InIr₂Sc₃ (No. 123) by HSE06 hybrid DFT => theoretical VBM–CBM gap 0.00 eV
ordered Ba₀.₅Sr₀.₅Cu₂O₃ (No. 12) by MACE-MPA-0 (machine-learned potential) => Voigt–Reuss–Hill shear modulus 42.30 GPa, Hill Young's modulus EH 108.2 GPa, ω_max(Γ) of the simulation cell 558.5 cm^-1, mixing energy relative to SrCu₂O₃ and BaCu₂O₃ in the Cmmm structure 10.90 meV/atom, Voigt-Reuss-Hill Poisson ratio ν_VRH 0.279, longitudinal wave speed cL in a polycrystal 5.051 km/s
CuFSrTe (No. 129), uniaxial strain ε = +1.2% along [100] by DFT-LDA => cell volume per atom 19.2 Å³/atom
Li2Pb2PSb (R3m) by AM05 => theoretical VBM–CBM gap 0.00 eV
CdPdRhSc (No. 216) by DFT-LDA => frequency of the lowest Γ-point optical mode (negative values denote imaginary frequencies) 142.0 cm^-1
HfPdSc₂ (No. 123) by vdW-DF3-opt2 => cell volume per atom 19.9 Å³/atom
CdGaY (No. 186), at p = 4 GPa by r2SCAN meta-GGA => frequency of the lowest Γ-point optical mode (negative values denote imaginary frequencies) 102.8 cm^-1
CNb₂Si (No. 194), constrained to the Nb₂GaC lattice by HSE06 hybrid DFT => theoretical VBM–CBM gap 0.00 eV
AlNb₂V₃ (No. 166) by vdW-DF3-opt2 => cell volume per atom 15.0 Å³/atom
N₂ScZr₂ (No. 71) by rSCAN (remark: doubtful: it includes the strain energy of another functional's geometry) => ΔHf -1.66 eV atom⁻¹
AuMg₂N (No. 166) by mTASK => theoretical VBM–CBM gap 0.00 eV
NiTa (No. 129), +0.75% equibiaxial strain in (001) by HSE06 hybrid DFT => cell volume per atom 14.4 Å³/atom
wurtzite TeZn, -1.2% equibiaxial strain in (0001) by r2SCAN meta-GGA => elastic strain energy 2.905 meV/atom, avg. in-plane stress (+ = tension) -1.323 GPa
Zr5VC6 (P-3m1), on the lattice of Ta5VC6 by r2SCAN meta-GGA => average nearest-neighbor distance 2.198 Å, average distance from the Zr site to its 6 nearest neighbors 2.233 Å
Ba2LaAu (P4/mmm) by DFT (PBEsol) => c13 15.00 GPa, c33 27.06 GPa, c44 14.85 GPa, isotropically averaged Drude plasma energy 3.770 eV, in-plane Drude plasma frequency 3.919 eV, Drude plasma frequency for light polarized along c 3.453 eV
B19 MoPt, -0.8% equibiaxial strain in (010) by r2SCAN meta-GGA => theoretical VBM–CBM gap 0.00 eV
Co₂N (No. 58), +0.8% equibiaxial strain in (001) by r2SCAN meta-GGA => frequency of the lowest Γ-point optical mode (negative values denote imaginary frequencies) 114.2 cm^-1
AlCsMo₂O₈ (No. 164) by r2SCAN meta-GGA => theoretical direct band gap 4.362 eV
Lu₃MgY₂ (No. 123) by r2SCAN meta-GGA => frequency of the lowest Γ-point optical mode (negative values denote imaginary frequencies) 12.72 cm^-1
OPb (No. 198), constrained to the SnO lattice by HSE06 hybrid DFT => theoretical direct band gap 3.108 eV [expt.: unstrained OPb (P4/nmm): smallest direct gap 2.84 eV (300 K, optical absorption)]
AlCHfTa (No. 187) by LAK (remark: doubtful: it includes the strain energy of another functional's geometry) => ΔHf -0.69 eV atom⁻¹
NbO₆Sr₂Ti (No. 87), uniaxial strain ε = +1% along [110] by MACE-MPA-0 (machine-learned potential) => elastic strain energy 0.942 meV/atom, longitudinal stress in uniaxial tension (+) or compression (−) 2.312 GPa
AlCNTi₃ MAX phase (No. 164) by PET-OMAD-S (machine-learned potential) (remark: without LO-TO splitting) => highest-frequency Γ mode without LO–TO splitting 678 cm^-1
Lu2HfO5 (C2/c) by r2SCAN meta-GGA => cell volume per atom 13.6 Å³/atom